* B-site ordered inverse spinel nickel ferrite [#91], temperature: 300: r2SCAN+U (remark: without scattering by spins) maximum directional κL at 300 K from the r2SCAN+U phonon Boltzmann transport equation 28.22 W/mK, average κL at 300 K without isotope scattering (r2SCAN+U, phonon BTE) 27.40 W/mK, r2SCAN+U phonon thermal conductivity in the a direction at 300 K from Boltzmann transport theory 26.64 W/mK, r2SCAN+U phonon thermal conductivity in the b direction at 300 K from the Boltzmann transport equation 26.64 W/mK, phonon thermal conductivity in the c direction at 300 K from the BTE with r2SCAN+U force constants 28.22 W/mK [experiment: NiFe2O4 (Fd-3m): thermal conductivity 12.3 W/(m K) (polycrystal, 93.3% dense, 300 K, laser flash diffusivity); NiFe2O4 (inverse spinel, Fd-3m): thermal conductivity 3.8 W/(m K) (298 K, approximate value)]